First-principles data

PBE0 predicts that In4Te2SeS (P3m1, no. 156) has a calculated band gap of 1.3 eV.
In experiments on Li (Im-3m), the volume is 21.61 Å³/atom (293 K, diffraction). PET-OMat-S (machine-learned potential) gives bcc elemental lithium an average volume per atom of 20 A^3/atom.
GGA-PBEsol gives Mg2ZnO3 (I4/mmm) (-1.6% uniaxial strain along [100]) (remark: without LO-TO splitting) a maximum zone-center phonon frequency (no LO-TO splitting) of 555 cm-1.
PBE+U predicts that Sr4Mg3MnF16 (Cm, no. 8) has a net spin moment of 0.2 μ_B/atom.
DFT-LDA gives ordered W0.25Mo0.75N (P-6m2, no. 187) (+1% uniaxial strain along [1-100]) a mean density of states in a window of roughly ±0.2 eV centred on E_F of 0.356 states/eV per atom, an E_strained − E_unstrained of 1.658 meV per atom and an axial stress under uniaxial loading (tensile positive) of 5.609 GPa.
mBJ gives SnSi2O6 (C2, no. 5) (remark: doubtful) a reciprocal of the direction-averaged inverse hole effective mass of 3.663 m₀.
revPBE gives TiN (Fm-3m) (on the lattice of HfN) a mean density of states in a window of roughly ±0.2 eV centred on E_F of 0.546 states/eV per atom and a mean Fermi speed of 5.777 10⁵ m/s.
GGA-PBE predicts that InScO3 (R3m, no. 160) has an average volume per atom of 13 A^3/atom.
GGA-PBEsol gives CdBe4S5 (R3m, no. 160) an E_form of -0.9 eV atom⁻¹.
CHGNet 0.3.0 (machine-learned potential) predicts that Ca2NI (R-3m, no. 166) (-2% uniaxial strain along [11-20]) has an average volume per atom of 23 A^3/atom.
GGA-PBEsol gives Sr2HfSnS6 (P-3m1, no. 164) an E_form of -1.3 eV atom⁻¹.
DFT-LDA gives Tl2Au2SnS4 (Ibam) a calculated direct gap E_g,dir of 1.063 eV.
Experimentally, ZrO2 (phase not stated) has a formation enthalpy of -3.73 eV/atom (298 K). DFT-LDA predicts that ZrO2 (Pca21) (remark: doubtful) has an E_form of -3.9 eV atom⁻¹.
GGA-PBE gives lithium indate (R-3m, no. 166) a Hill-averaged shear modulus G_H of 40.25 GPa, a polycrystalline Young's modulus (Hill) of 105.7 GPa, an elastic stiffness constant C11 of 224.2 GPa, an elastic stiffness constant C12 of 76.89 GPa and an elastic stiffness constant C13 of 36.58 GPa.
GGA-PBE gives Pb2ZrTiO6 (Fm-3m) a calculated band gap of 2.4 eV.
DFT-LDA predicts that γ-tin difluoride (P41212, no. 92) (+4.5% uniaxial strain along [001], other dimensions held) has a reciprocal of the direction-averaged inverse hole effective mass of 1.705 m₀.